With PET-MAD-S 1.6 (machine-learned potential), we obtain for Hg7Se3Te4 (space group R3m, rhombohedral) a volume per atom of 33.0 Å³ per atom. With GFN1-xTB (tight binding), we obtain for wurtzite AlAs (space group P63mc) a volume per atom of 21.7 Å³ per atom. As measured, AlAs (F-43m) has a volume of 22.67 Å³/atom (diffraction).